Calculated properties

With PBEsol, we obtain for CoLaSi [P4/nmm, tetragonal] a density of 6.548 g/cm³, a mean distance to the nearest neighbour of 2.540 Å, a lattice constant a of 4.000 Å, a lattice constant c of 7.162 Å and a mean distance from the Co site to its 4 nearest neighbours of 2.306 Å. Experiment gives it a = 4.083, c = 7.194 Å. Calculations on ordered Hf0.5Ti0.5S0.5Se1.5 [Pm, monoclinic] (under +4.5% shear between [010] and [100]) with HSE06+D3(BJ) yield a calculated band gap of 0.49 eV. Calculations on Al3CuNi2 [P3m1, trigonal] with AM05 yield a calculated band gap of 0.00 eV. With PET-OMat-S (machine-learned potential), we obtain for Cu4Sr2Ba [Immm, orthorhombic] a volume of 26.9 Å³/atom.